DFT-LDA run on BaAl2SnO6 (R32) finished: calculated E_g = 0.28 eV
HSE run on Cs2LiSbBr6 (Amm2), shear strain of +0.75% between the [001] and [100] directions finished: calculated E_g = 0.93 eV
revPBE run on Al2S3 (R-3c) finished: calculated E_g = 2.53 eV [observed: Al2S3 (P61): band gap = 4.1 eV]
WC run on ScInGa2O6 (R3), +2.4% (0001) biaxial strain finished: calculated E_g = 2.21 eV
HSE03 run on KCuTeN2 (P-4m2) finished: calculated E_g = 0.00 eV
GGA-PBE run on TiPdNi2Si4 (Pm), shear strain of +1.8% between the [001] and [010] directions finished: calculated E_g = 0.00 eV
HSE06@PBE run on Ge2ZrSiO6 (Amm2) finished: calculated E_g = 3.64 eV
GGA-PBEsol run on Sc2GaYN4 (Imm2) finished: calculated E_g = 0.28 eV
GW (G0W0@PBE) run on GeSi3 (P3m1) finished: calculated E_g = 0.88 eV
GW (G0W0@PBEsol) run on SiO2 (I41/amd) finished: calculated E_g = 9.01 eV [observed: SiO2 (phase not stated): band gap = 9.0 eV (300 K)]
HSE run on ZrTe2I2, isolated sheet finished: calculated E_g = 1.75 eV
DFT-LDA run on B2 CuTi (Pm-3m) finished: calculated E_g = 0.00 eV
r²SCAN run on Sc3InN4 (Pmmm), shear strain of +3% between the [100] and [010] directions finished: calculated E_g = 1.04 eV
GGA-PBEsol run on SnC (P63mc) finished: calculated E_g = 0.89 eV
WC run on HfVTe4 (P2/m) finished: calculated E_g = 0.00 eV
revPBE run on half-Heusler LiMgBi finished: calculated E_g = 0.45 eV [observed: band gap = 0.4 eV (antifluorite type)]
r²SCAN run on hexagonal GdCu5, -1% (0001) biaxial strain finished: calculated E_g = 0.00 eV
TASK run on RbSrClI2 (P4/mmm), 4 GPa finished: calculated E_g = 5.94 eV
PW91 run on tausonite (SrTiO3) finished: calculated E_g = 1.82 eV [observed: band gap = 3.2 eV (bulk)]
GGA-PBEsol run on Ti2Ni2AlSb (R3m), +1.6% (0001) biaxial strain finished: calculated E_g = 0.50 eV
HSE run on rock-salt GaN (Fm-3m) finished: calculated E_g = 1.61 eV [observed: GaN (wurtzite, P63mc): band gap = 3.4 eV (at Γ)]
HSE run on Zr3SSe5, isolated sheet finished: calculated E_g = 1.26 eV
DFT-LDA run on Mo4As3P (C2), +1% biaxial strain in the (100) plane finished: calculated E_g = 0.00 eV
DFT-LDA run on MnP-type PtGe, -0.8% (001) biaxial strain finished: calculated E_g = 0.00 eV [observed: unstrained PtGe (Pnma): band gap = 0 eV (a metal, no gap)]